Simulation summary

At the WC level, NaLiHgTe2 (space group P-4m2) shows a CBM effective mass of 0.06 mₑ.

At the LDA level, K2TaNbO6 (space group P4/mmm, no. 123) shows a V/N of 12 Å³ per atom.

According to EAM (force field), Ta2MoCo9 (space group R-3m, no. 166) (under uniaxial strain of -0.8% in the [0001] direction) has a strain energy E_s of 0.641 meV per atom and a uniaxial stress (+ tensile, − compressive) of -2.077 GPa.

According to optB88-vdW, ZrSi2O6 (space group C222) (-2% uniaxial strain along [100]) (remark: doubtful) has a hole eff. mass (directional harmonic avg.) of 1.998 mₑ.

According to GGA-PBEsol, rutile GeO2 has a V/N of 9 Å³ per atom. Experimentally, GeO2 (P42/mnm) has a volume of 9.21 Å³/atom (diffraction).

At the GGA-PBE level, Cu5CoSn2 (space group Pmm2, no. 25) shows an enthalpy of formation of 0.1 eV atom⁻¹.

At the PET-OMat-S (machine-learned potential) level, RuCuAl (space group Imma, no. 74) shows a B_0 of 168 GPa.

According to r²SCAN, BaSrPd4Bi4 (space group C2/m) (remark: doubtful: it includes the strain energy of another functional's geometry) has an enthalpy of formation of -0.7 eV atom⁻¹.

According to PBE+D3(BJ), TiZrSe4 (space group P-6m2, no. 187) has an enthalpy of formation of -1.1 eV atom⁻¹.

According to GGA-PBEsol, Al2AsSb (space group R3m, no. 160) (+1.2% [0001]/[1-100] shear strain) has a lowest zone-center optical phonon frequency (negative if imaginary) of 55.96 cm-1.

At the LDA level, LaNiGa2 (space group Cmmm, no. 65) (biaxially strained by +0.75% in the (001) plane) shows a density of electronic states g(E) within roughly 0.2 eV on either side of the Fermi level of 0.707 states/eV per atom, a strain energy E_s of 0.944 meV per atom and an avg. in-plane stress (+ = tension) of 1.348 GPa.

At the GGA-PBEsol level, Mg3ZnO4 (space group Cmmm, no. 65) shows a V/N of 9 Å³ per atom.

According to LDA, Ga4PAs3 (space group Amm2, no. 38) has an enthalpy of formation of -0.3 eV atom⁻¹.

According to LDA (VWN), Pb4SSe2Te (space group C2/m, no. 12) (under uniaxial strain of -1% in the [010] direction) (remark: doubtful: the gap is so narrow that the bands may be inverted) has a hole eff. mass (directional harmonic avg.) of 0.106 mₑ.

According to RPBE, CsGaRe2O6 (space group P4/mmm, no. 123) (remark: doubtful: it includes the strain energy of another functional's geometry) has an enthalpy of formation of -1.1 eV atom⁻¹.

According to HSE06@PBE, MgZnSe2 (space group Pmn21) has a calculated minimum direct band gap of 2.901 eV.

According to vdW-DF, Ni4CuAl5 (space group P4/m, no. 83) has a V/N of 13 Å³ per atom.

At the LDA level, 3C-GeC (biaxially strained by -1.5% in the (110) plane) shows a CBM effective mass of 0.32 mₑ.

At the HSE06@PBE level, InGaS3 (space group C2/m, no. 12) shows a calculated minimum direct band gap of 1.798 eV. In the lab, InGaS3 (P61) shows a band gap of 2.73 eV (imaging spectroscopic ellipsometry).

According to GGA-PBEsol, MgZnO2 (space group C2/m) (-2.4% uniaxial strain along [100]) has a V/N of 9 Å³ per atom.

At the r²SCAN level, CaPbHf2O6 (space group Amm2) (at 2.5 GPa) shows a V/N of 13 Å³ per atom.

At the r²SCAN level, GeSn7 (space group P-43m, no. 215) shows a V/N of 34 Å³ per atom.

At the GGA-PBE level, 2H-SiC (space group P63mc) (started as wurtzite) shows an energy per atom referenced to the P3m1 structure of 2.72 meV per atom.

At the MACE-MPA-0 (machine-learned potential) level, NbMoPt4Si6 (space group Pm) (-1% uniaxial strain along [010]) shows a strain energy E_s of 0.779 meV per atom and a uniaxial stress (+ tensile, − compressive) of -1.665 GPa.